DFT results

## NbTi5C6 [P-3m1]
r2SCAN results
mean atomic volume: 10.3 Å³/atom

## CaHf2Ir2 [Fmmm, orthorhombic]
r2SCAN results
mean atomic volume: 21.9 Å³/atom

## Ta3Zn [Pm-3n, cubic]
BEEF-vdW results
mean atomic volume: 17.4 Å³/atom

## Cu3Se2 [R32, rhombohedral]
N12 results
mean atomic volume: 16.4 Å³/atom
measured: Cu3Se2 (P-421m): volume = 17.54 Å³/atom (diffraction)

## NbRuIrCu [Pmmm, orthorhombic]
PBEsol results
mean atomic volume: 13.9 Å³/atom

## ZnAlAsS [R3m], -3.6% biaxial strain in the (0001) plane
WC results
mean atomic volume: 20.4 Å³/atom

## CsLiSe [P4/nmm]
LDA results
mean atomic volume: 26.6 Å³/atom

## ordered HgSe0.8Te0.2 [R3m, rhombohedral], +2.4% uniaxial strain along [0001]
r²SCAN+D3(BJ)-ATM results
mean atomic volume: 30.6 Å³/atom

## VMoP2 [Pmc21, orthorhombic]
HSE06 results
mean atomic volume: 13.6 Å³/atom

## WAl [Cmcm]
mBEEF results
mean atomic volume: 14.8 Å³/atom

## SrAl2O4 [C2, monoclinic], -0.75% biaxial strain in the (010) plane
rigid-ion Morse (force field) results
mean atomic volume: 13.2 Å³/atom
measured: unstrained SrAl2O4 (P21): volume = 13.71 Å³/atom (diffraction)

## Rh5Mg [Cmmm, orthorhombic]
PBEsol results
mean atomic volume: 13.9 Å³/atom

## ordered RuGe0.5Sn0.5 [P4/mmm, tetragonal]
LDA results
mean atomic volume: 14.8 Å³/atom

## ZnHg2TeSSe [P21, monoclinic]
Stillinger-Weber (force field) results
mean atomic volume: 26.9 Å³/atom

## Fe7Ga [I4/mmm, tetragonal], +1.5% biaxial strain in the (110) plane
HSE06 results
mean atomic volume: 12.6 Å³/atom

## ordered Sr0.5Ca0.5YAu2Zn2 [C2/m, monoclinic]
r²SCAN+D3(BJ)-ATM results
mean atomic volume: 21.9 Å³/atom

## ordered In0.5Ga0.5S0.5Te0.5 [P1, triclinic]
rVV10 results
mean atomic volume: 28.7 Å³/atom

## Ti2WNi [Fm-3m, cubic], +1.5% uniaxial strain along [001]
r2SCAN results
mean atomic volume: 14.6 Å³/atom

## Be3SO2 [Cmc21, orthorhombic]
r²SCANh results
mean atomic volume: 9.0 Å³/atom

## Al2Hf2O7 [C2/m, monoclinic]
r2SCAN results
mean atomic volume: 12.3 Å³/atom

## Zr8MgAl [P4/m, tetragonal]
LDA results
mean atomic volume: 20.9 Å³/atom

## MgIr3 [Imm2]
vdW-DF-cx results
mean atomic volume: 14.4 Å³/atom

## NbCuSe2 [P63mc, hexagonal]
HSE06 results
mean atomic volume: 18.7 Å³/atom

## alpha-Ga2O3 [R-3c]
HSE06 results
mean atomic volume: 9.6 Å³/atom
measured: Ga2O3 (C2/m): volume = 10.44 Å³/atom (273 K, diffraction)

## wurtzite AlN [P63mc, hexagonal], -3.6% biaxial strain in the (10-10) plane
r2SCAN results
mean atomic volume: 9.9 Å³/atom
measured: unstrained AlN (P63mc): volume = 10.43 Å³/atom (diffraction)

## CuAu-ordered CuInS2
LDA results
mean atomic volume: 20.1 Å³/atom
measured: CuInS2 (I-42d): volume = 21.22 Å³/atom (diffraction)

## WTiSi3C5 [P3m1, trigonal]
r2SCAN results
mean atomic volume: 11.4 Å³/atom

## ScGaAlN3 [Imm2, orthorhombic]
PBEsol results
mean atomic volume: 9.7 Å³/atom

## Mg2CdO3 [P-3m1, trigonal]
LDA results
mean atomic volume: 10.2 Å³/atom

## ScPd6Sb [P4/mmm]
PET-OMAD-S (machine-learned potential) results
mean atomic volume: 15.5 Å³/atom

## NaIrSSe [R3m, rhombohedral]
PBE0 results
mean atomic volume: 22.9 Å³/atom

## Ba2Sr2AsBiO [Imm2, orthorhombic]
HISS results
mean atomic volume: 32.6 Å³/atom